Simulation summary

Within PBEsol, Mg4GeTe3S2 (Cm) is found to have a cell volume per atom of 23.1 Å^3/atom.

Mg2CdZnS4 (I-42m) was studied in PET-OMAD-S (machine-learned potential), where its cell volume per atom equals 22.2 Å^3/atom.

Within PBEsol, ZrNi₂Zn₃ (P6/mmm) is found to have a cell volume per atom of 13.8 Å^3/atom.

Within PET-OMat-S (machine-learned potential), MgCd₃S₄ (P4̄3m) (-2.4% isotropic strain within the (001) plane) is found to have a cell volume per atom of 24.9 Å^3/atom.

In4Se5S (Cm) was studied in HSE06+D3(BJ), where its cell volume per atom equals 24.2 Å^3/atom.

Within r²SCAN, CaMgPt₂Al (I4̄m2) is found to have a cell volume per atom of 19.5 Å^3/atom.

Within HSE06, Nb2InC (R3m) is found to have a cell volume per atom of 15.6 Å^3/atom.

Within r2SCAN+rVV10, Mo2Ru3Ni (P3m1) is found to have a cell volume per atom of 13.7 Å^3/atom.

Within r²SCAN, CaLaNi₂Si₄ (Amm2) (+3% isotropic strain within the (100) plane) is found to have a cell volume per atom of 18.1 Å^3/atom.

Within r2SCAN+D3(BJ), Pt₄S₃Se₅ (P3m1) (+3% isotropic strain within the (0001) plane) is found to have a cell volume per atom of 19.9 Å^3/atom.

MgZn3Te4 (Pm) was studied in PBEsol, where its cell volume per atom equals 29.2 Å^3/atom.

Within PET-OMat-S (machine-learned potential), Mn₂As₃P₅ (P1) is found to have a cell volume per atom of 15.9 Å^3/atom.

AlSiTe₃ (P3̄1m) was studied in r2SCAN+rVV10+SOC, where its cell volume per atom equals 29.2 Å^3/atom.

Within PET-OMAD-S (machine-learned potential), Li2AuIn (F-43m) is found to have a cell volume per atom of 16.7 Å^3/atom. In experiments on it, the volume is 16.90 Å³/atom (diffraction).

Within SOGGA, RbCdSbBr₃Cl₃ (P1) is found to have a cell volume per atom of 34.3 Å^3/atom.

Within HSE12s, CsCl-type cobalt monosilicide (Pm3̄m) (+0.5% uniaxial deformation along [001]) is found to have a cell volume per atom of 10.5 Å^3/atom.

RbClF₂ (R3̄m) was studied in MS1, where its cell volume per atom equals 26.9 Å^3/atom.

AuZn₂Ga (P4/mmm) was studied in r2SCAN+SOC, where its cell volume per atom equals 15.9 Å^3/atom.

La₃Al (I4/mmm) was studied in PET-OMAD-S (machine-learned potential), where its cell volume per atom equals 28.8 Å^3/atom.

Within PET-MAD-S 1.6 (machine-learned potential), MgTiRuIr (F4̄3m) (-2% isotropic strain within the (111) plane) is found to have a cell volume per atom of 14.2 Å^3/atom.

Within r²SCAN, Ba₂AgN (R3m) is found to have a cell volume per atom of 29.0 Å^3/atom.

Within PBEsol, HfNb₃Ru₂Zn₂ (I4mm) is found to have a cell volume per atom of 16.0 Å^3/atom.

Al₂PAs (P3m1) (+1.2% isotropic strain within the (0001) plane) was studied in PBEsol, where its cell volume per atom equals 22.1 Å^3/atom.

Ta₂W₂Mo (I4mm) (+1% uniaxial deformation along [100]) was studied in EAM (force field), where its cell volume per atom equals 16.6 Å^3/atom.

Within PBEsol, ScRuCo₂C (P4/mmm) is found to have a cell volume per atom of 11.5 Å^3/atom.

Within r2SCAN+rVV10, platinum monoboride (PtB) (C2/m) is found to have a cell volume per atom of 11.5 Å^3/atom. In experiments on PtB (P63/mmc), the volume is 9.91 Å³/atom (diffraction).

HfZrW2Ge2 (I4mm) was studied in r²SCAN, where its cell volume per atom equals 17.6 Å^3/atom.

MgZn₂In₂Se₆ (P1) (-1% isotropic strain within the (100) plane) was studied in r²SCAN, where its cell volume per atom equals 26.2 Å^3/atom.

Ga₂SnPbSe₂ (R3m) was studied in LDA (remark: doubtful: the cells may differ in a second way, such as a distortion that only some of them made, so their differences needn't come from the stated change), where its cell volume per atom equals 24.9 Å^3/atom.

InGa2AlP2As2 (Cm) was studied in SevenNet-0 (machine-learned potential), where its cell volume per atom equals 23.4 Å^3/atom.

Within SCAN+rVV10, In₃GaAl₂N₆ (P3m1) is found to have a cell volume per atom of 13.0 Å^3/atom.

Al₅AsSb₄ (R3m) (6 GPa) was studied in r2SCAN+D3(BJ), where its cell volume per atom equals 25.5 Å^3/atom.